Calculated properties

As measured, unstrained ZrO2 (P42/nmc) has a volume of 11.16 Å³/atom (diffraction). With rigid-ion Morse (force field), we obtain for ZrO$_2$ (P4$_2$/nmc) (+2% uniaxial strain along [110]) (remark: doubtful) a volume of 11.2 Å³/atom.